DFT results

cubic Cs₄RbZn₃F₁₂ (cesium rubidium zinc fluoride) in Im3̄m | DFT-r2SCAN | cell volume per atom 17.1 Å³ per atom
tetragonal YNiSn₃ intermetallic in I4mm | DFT-r2SCAN | cell volume per atom 23.3 Å³ per atom
hexagonal Ba₂Sr₃Al₅Sn intermetallic in P6̄m2 | DFT-r2SCAN | cell volume per atom 30.2 Å³ per atom
tetragonal ordered Mg₀.₅Zn₂.₅Zr₂ in P4/mmm | DFT-r2SCAN | cell volume per atom 18.2 Å³ per atom
tetragonal LaMgNiSn₂ intermetallic in P4/nmm | DFT-r2SCAN | cell volume per atom 23.2 Å³ per atom
monoclinic C₈H₁₄O₆ in P2₁ | r2SCAN+rVV10 | cell volume per atom 7.7 Å³ per atom
orthorhombic PbAl₄O₇ (lead aluminum oxide) in Pmn2₁ | DFT-r2SCAN | cell volume per atom 13.5 Å³ per atom
rhombohedral Cr₄SnTe₈ (chromium tin telluride) in R3̄m | r2SCAN+rVV10 | cell volume per atom 28.7 Å³ per atom
hexagonal Mn₂Te₃ (manganese telluride) in P6₃/mcm | DFT-r2SCAN | cell volume per atom 26.0 Å³ per atom
monoclinic Br₂I₂K₂Sr in C2/m | r2SCAN+rVV10 | cell volume per atom 37.5 Å³ per atom
monoclinic PSc₅Te₅ in C2/m | r2SCAN+rVV10 | cell volume per atom 25.7 Å³ per atom
monoclinic MnPt₈Zn₂ intermetallic in C2/m | DFT-r2SCAN | cell volume per atom 14.9 Å³ per atom
tetragonal ErCu₂Ge₂ (erbium copper germanide) in I4/mmm | DFT-r2SCAN | cell volume per atom 16.4 Å³ per atom
CH5BN2S in Pnma | r2SCAN+rVV10 | cell volume per atom 10.4 Å³ per atom [experiment: volume 11.22 Å³/atom (diffraction)]
cubic TaRuPtCu intermetallic in F4̄3m | DFT-r2SCAN | cell volume per atom 14.6 Å³ per atom
trigonal NaScSnCl₆ (sodium scandium tin chloride) in P3̄1c | r2SCAN+rVV10 | cell volume per atom 25.9 Å³ per atom
triclinic C₁₀H₁₄CuN₂O₆Se in P1̄ | r2SCAN+rVV10 | cell volume per atom 9.3 Å³ per atom
IrPdZnGa in P4mm | DFT-r2SCAN | cell volume per atom 13.9 Å³ per atom
hexagonal SrCaGa₂Si₂ (strontium calcium gallium silicide) in P6₃/mmc | DFT-r2SCAN | cell volume per atom 22.7 Å³ per atom
orthorhombic V₆Mo₅Si (vanadium molybdenum silicide) in Immm | DFT-r2SCAN | cell volume per atom 14.1 Å³ per atom
tetragonal FeIn₃ intermetallic in P4₂/mnm | DFT-r2SCAN | cell volume per atom 21.8 Å³ per atom
monoclinic K₃LaY₂Te₆ (potassium lanthanum yttrium telluride) in C2/m | r2SCAN+rVV10 | cell volume per atom 36.1 Å³ per atom
trigonal KMgAlCl₆ (potassium magnesium aluminum chloride) in P3̄1c | r2SCAN+rVV10 | cell volume per atom 25.6 Å³ per atom
triclinic IrNa₆O₈ in P1̄ | DFT-r2SCAN | cell volume per atom 12.2 Å³ per atom